Calculated properties

Calculations on AlCu$_2$Mo (space group F-43m) with SevenNet-0 (machine-learned potential) (remark: without LO-TO splitting) yield a highest Γ-point phonon frequency of 293 cm⁻¹.
With PET-OMat-S (machine-learned potential), we obtain for BaI2 (space group R-3m) (remark: doubtful: it includes the strain energy of another functional's geometry) a ΔH$_f$ of -1.9 eV/atom. Experiment gives BaI2 (PbCl2 type, Pnma) a formation enthalpy of -144 kcal/mol (298 K).
With PBEsol, we obtain for BaMgSeTe (space group R3m) a ΔH$_f$ of -1.4 eV/atom.
With LDA, we obtain for ZrSiC2 (space group P3m1) (-2% biaxial strain in the (0001) plane) a strain energy per atom of 11.15 meV/atom and a mean in-plane stress σ$_∥$ (positive = tensile) of -7.205 GPa.
With PBE, we obtain for GeO$_4$Sn (space group P2$_1$/c) (under biaxial strain of +0.75% in the (100) plane) a longest center-to-vertex distance in the Ge coordination polyhedron of 2.004 Å and a relative change in the (100) interplanar spacing of -0.507 %.
Calculations on beta-GaS (space group P63/mmc) with LDA (remark: without LO-TO splitting) yield a highest Γ-point phonon frequency of 369 cm⁻¹. As measured, GaS (P63/mmc) has a highest zone-centre phonon of 359 cm⁻¹ (layered hexagonal, Raman spectroscopy).
With AM05, we obtain for AlAsInP (space group R3m) ((0001) plane strained biaxially by -1.5%, remaining dimensions unchanged) (remark: doubtful) a m$_e$* of 0.31 mₑ.
Calculations on Al$_3$AsP$_2$ (space group P3m1) (under uniaxial strain of -1% in the [0001] direction) with PBE yield an atomic volume of 22 Å3/atom.
With PBE, we obtain for TiMn2P (space group I41/amd) an atomic volume of 12 Å3/atom.
With PBEsol, we obtain for Fe$_4$Ni$_3$Pt (space group P4/mmm) (sheared by +4.5% between the [001] and [110] axes) a D(E) averaged from about 0.2 eV below to about 0.2 eV above E$_F$ of 0.661 states/eV per atom, a near-E$_F$ spin polarization of -34.86 %, a maximum spin magnetic moment on a single atom of 2.631 Bohr magnetons, a strain energy per atom of 9.824 meV/atom and a stress in shear of 6.086 GPa.
With HSE06@PBE, we obtain for CaCdAsI (space group Pmm2) (on the lattice of CaZnAsI) a calculated electronic band gap of 1.7 eV.
With PBEsol, we obtain for arsenopyrite (iron arsenide sulfide) a cell length a of 5.655 Å, a lattice parameter b of 5.587 Å, a c of 5.678 Å, a density ρ of 6.509 g/cc, a mean nearest-neighbor separation of 2.222 Å and a β (conventional cell) of 112.2 °. Measurements on it find a = 5.761, b = 5.684, c = 5.767 Å (single crystal, 298 K, single-crystal X-ray diffraction, on the paper's own axes) and a density of 6.21 g/cm³ (arsenopyrite, specific gravity, natural mineral).
With r2SCAN, we obtain for SnSi5Ge6 (space group Pm) (+1.6% uniaxial strain along [100], other dimensions held) a hole eff. mass (directional harmonic avg.) of 0.135 mₑ, a strain energy per atom of 2.722 meV/atom and a tension-positive uniaxial stress of 2.510 GPa.
Calculations on Al$_2$AsP (space group R3m) with PBE+D3 yield a hole eff. mass (directional harmonic avg.) of 0.310 mₑ.
Calculations on BGaO$_2$S (space group Ima2) (sheared by +1.2% between the [010] and [001] axes) with AM05 yield a m$_e$* of 0.36 mₑ.
Calculations on HfMo$_2$N$_4$Zr (space group Pmm2) (ordered Pmm2 structure with 62% unlike-atom pairs) with PBE yield a D(E) averaged from about 0.4 eV below to about 0.4 eV above E$_F$ of 0.327 states/eV per atom.
Calculations on MgS$_6$Zn$_5$ (space group Cm) with HSE06@PBE yield a calculated minimum vertical band gap of 3.316 eV.
With PBEsol, we obtain for Na4Mg2SeS3 (space group P1) an energy per atom referenced to the Fmm2 atomic arrangement of 0.156 meV/atom.
With PBEsol, we obtain for Y2Pd2BiSb (space group R3m) (on the lattice of Y2Ni2BiSb) (remark: doubtful: the gap is so narrow that the bands may be inverted) a hole eff. mass (directional harmonic avg.) of 0.208 mₑ.
With MACE-MPA-0 (machine-learned potential), we obtain for AsGa$_4$PSb$_2$ (space group Pm) an atomic volume of 26 Å3/atom.
Calculations on tetragonal AlGaIn2P4 (space group P-4m2) (-1% biaxial strain parallel to (001)) with r2SCAN yield a cell length a of 3.967 Å, a c of 11.52 Å, a density ρ of 4.124 g/cc, a mean nearest-neighbor separation of 2.416 Å, a shortest P–neighbor distance in the first coordination shell of 2.377 Å and a longest center-to-vertex distance in the P coordination polyhedron of 2.529 Å.
With SCAN, we obtain for TaSi3C2Ge2 (space group Pm) (+1.6% uniaxial strain along [100]) a calculated electronic band gap of 0.0 eV.
With rev-vdW-DF2, we obtain for Ga$_2$Se$_2$Te (space group R3m) an atomic volume of 24 Å3/atom. When Ga2Se2Te (I41md) is measured, the volume is 28.26 Å³/atom (diffraction).
Calculations on InAsO$_4$ (indium orthoarsenate) (space group P3$_1$21) with HSE06@PBE yield a calculated minimum vertical band gap of 4.304 eV.